Calculated properties

When YTaO₄ in P4̄m2, tetragonal is calculated with PBE0@PBE, the computed minimum direct band gap is 5.438 eV. Experiment gives YTaO4 (C2/c) an optical gap of 5.0 eV (single crystal, absorption edge from Tauc plots of polarized transmittance).
We ran PBE0@PBE on cubic K₂SnCl₆ and found that its computed band gap is 4.57 eV.
We ran optB88-vdW on WSTe in P6̄m2, hexagonal (+3.6% uniaxial strain along [11-20]) (remark: doubtful: it includes the strain energy of another functional's geometry) and found that its energy relative to the unstrained structure is -5.021 meV per atom.
When CaTiO3 in R-3 is calculated with PBEsol (remark: without LO-TO splitting), the ω_max(Γ) is 691 cm^-1.
We ran PBE+D3(BJ) on GeInSbSe₄ in R3m, rhombohedral (on the lattice of GeBiSbSe4) and found that its average nearest-neighbour interatomic distance is 2.682 Å and its average In-site bond length (3 nearest neighbors) is 2.641 Å.
We ran PBEsol on AuCu₅Sn₆ in C2/m, monoclinic (+1.5% uniaxial strain along [100], other dimensions held) and found that its average nearest-neighbour interatomic distance is 2.620 Å, its distance from gold to the closest atom in its first coordination shell is 2.549 Å and its largest Au–ligand distance in the first coordination shell is 2.825 Å.
When Pd₂Co₃ in R3̄m, rhombohedral (+1.6% biaxial strain in the (001) plane) is calculated with revPBE, the density of states within about 0.2 eV of the Fermi energy is 0.972 states/eV per atom, the spin polarisation in the vicinity of the Fermi level is -70.48 % and the largest atomic spin magnetic moment is 1.998 μ_B.
When SnPtSe₄ in P3̄m1, trigonal (-1% biaxial strain in the (0001) plane) is calculated with LDA, the density of states within about 0.2 eV of the Fermi energy is 0.161 states/eV per atom.
When GeSi₅N₈ in Pm, monoclinic (+1% biaxial strain in the (010) plane) is calculated with PBEsol, the unit-cell edge length a is 7.755 Å, the lattice parameter b is 2.927 Å, the cell length c is 7.778 Å, the ρ is 3.523 g/cc, the average nearest-neighbour interatomic distance is 1.751 Å and the distance from silicon to the closest atom in its first coordination shell is 1.731 Å.
When CsKWF₆ in P4₂/mmc, tetragonal is calculated with WC, the E − E(F4̄3m ordering) is -3.634 meV per atom.
We ran LDA on SnO in Cmce and found that its hole effective mass mh* harmonically averaged over directions is 0.965 m₀.
When SnGeInSb₃Te₈ in Pm, monoclinic is calculated with PET-OMat-S (machine-learned potential), the enthalpy of formation is -0.06 eV atom⁻¹.
When WMo₂C₃ in P6̄m2, hexagonal (+2% uniaxial strain along [1-100]) is calculated with LDA, the density of states within about 0.2 eV of the Fermi energy is 0.206 states/eV per atom.
When PtTeSe in P3m1, trigonal is calculated with LDA, the enthalpy of formation is -0.41 eV atom⁻¹.
We ran LDA on Ga₄AlP₅ in R3m, rhombohedral (-0.75% biaxial strain in the (0001) plane) and found that its out-of-plane strain normal to (0001) is 0.368 %.
We ran GW (G₀W₀@PBE) on RbOH in P2₁/m, monoclinic (+1.5% biaxial strain in the (010) plane) and found that its computed minimum direct band gap is 5.786 eV.
We ran PBEsol on ZnSnS₂ in Pmm2, orthorhombic (remark: without LO-TO splitting) and found that its ω_max(Γ) is 228 cm^-1.
When an ultrathin sheet of MgZnBr₄ is calculated with PBEsol, the ionisation energy is 7.12 eV.
We ran PBE on Al₂AsSb in P3m1, trigonal (+3% uniaxial strain along [1-100]) and found that its energy relative to the unstrained structure is 6.394 meV per atom and its tension-positive uniaxial stress is 2.542 GPa.
When TlGa3AlN5 in R3m is calculated with r2SCAN, the ρ is 6.894 g/cc, the average nearest-neighbour interatomic distance is 1.951 Å, the unit-cell edge length a is 3.242 Å, the cell length c is 40.52 Å and the average N-site bond length (4 nearest neighbors) is 2.005 Å.
We ran HSE06@PBE on alpha-quartz SiO2 in P3121 and found that its computed band gap is 7.53 eV. Experiment gives it a band gap of 9.0 eV (quartz, approximate).
When Ni₂AuSn in P4/mmm, tetragonal is calculated with PET-OMat-S (machine-learned potential), the enthalpy of formation is -0.11 eV atom⁻¹.
When CuPt-ordered In₂PAs in R3m, rhombohedral (-1% biaxial strain in the (0001) plane) is calculated with PBEsol, the mean atomic volume is 26.3 Å3/atom.
When CoNi2 in P-3m1 (+6.75% shear strain between [1-100] and [0001]) is calculated with r2SCAN, the density of states within about 0.2 eV of the Fermi energy is 1.004 states/eV per atom, the mean Fermi velocity ⟨vF⟩ is 3.580 10⁵ m/s, the spin polarisation in the vicinity of the Fermi level is -72.72 %, the largest atomic spin magnetic moment is 1.919 μ_B, the energy relative to the unstrained structure is 10.07 meV per atom and the shear stress τ is 4.317 GPa.